{"formula": "defect chalcopyrite manganese selenogallate", "xc": "r2SCANh", "computed electronic band gap [eV]": 2.20, "lab value": "band gap 2.67 eV (defective chalcopyrite, single crystal, 0 K, temperature-dependent optical absorption)"}
{"formula": "B3As2Sb", "sg": "I-4m2", "xc": "r2SCAN", "computed electronic band gap [eV]": 0.99}
{"formula": "Bi1 I2 Lu1 O2", "sg": "P4mm, #99", "xc": "DD-r2SCANH", "computed electronic band gap [eV]": 3.28}
{"formula": "CaIrO3-type magnesium metagermanate", "xc": "HSE06", "computed electronic band gap [eV]": 4.73, "lab value": "MgGeO3 (Pbca): optical gap 5.68 eV (polycrystal, 295 K, diffuse reflectance)"}
{"formula": "Cl2 Sr2 Te1", "sg": "P-3m1, #164", "xc": "r2SCAN+D3(BJ)", "computed electronic band gap [eV]": 3.44}
{"formula": "Cs1 I2 Rb1 Se6", "sg": "Pm, #6", "xc": "HSE06", "computed electronic band gap [eV]": 0.83}
{"formula": "Ni1 Ru1 Ta1 W1", "sg": "Pmmm, #47", "xc": "LDA", "computed electronic band gap [eV]": 0.00}
{"formula": "Se3 Te1 W2", "sg": "P3m1, #156", "case": "+3% biaxial (0001) strain at constant perpendicular cell length", "xc": "GW (G0W0 from PBEsol)", "computed electronic band gap [eV]": 0.80}
{"formula": "CaCd2ZnSe4", "sg": "R3m", "xc": "MS0", "computed electronic band gap [eV]": 1.20}
{"formula": "Cd2 Pb2 S1 Se3", "sg": "P3m1, #156", "xc": "rMS-RPBEl", "computed electronic band gap [eV]": 1.26}
{"formula": "NaAg2TiF7", "sg": "Cm", "xc": "PBEsol", "computed electronic band gap [eV]": 1.83}
{"formula": "Ca1 La1 S2", "sg": "P4/mmm, #123", "xc": "LAK", "computed electronic band gap [eV]": 0.00}
{"formula": "Mg4SSeTe2", "sg": "R3m", "xc": "HISS", "computed electronic band gap [eV]": 2.79}
{"formula": "Ga1 Ir2 Zn1", "sg": "I4/mmm, #139", "xc": "HSE06", "computed electronic band gap [eV]": 0.00}
{"formula": "Ga1 In1 O7 Zn4", "sg": "P6_3/mmc, #194", "case": "under biaxial strain of -1.2% in the (0001) plane", "xc": "r2SCAN+D3(BJ)", "computed electronic band gap [eV]": 1.53, "lab value": "Ga1 In1 O7 Zn4 (amorphous): optical gap 2.85 eV (298 K, nominal target composition, film Zn content differs, Tauc plot)"}
{"formula": "Cl4 Cs2 Yb1", "sg": "I4/mmm, #139", "case": "under biaxial strain of +1.5% in the (001) plane", "xc": "HSE06", "computed electronic band gap [eV]": 2.77}